NaMo3O4(PO4)3 (P-1): calculated and measured properties

Volume: calculated: r2SCAN+U 13.08 Å³/atom | measured: 13.00 Å³/atom (diffraction)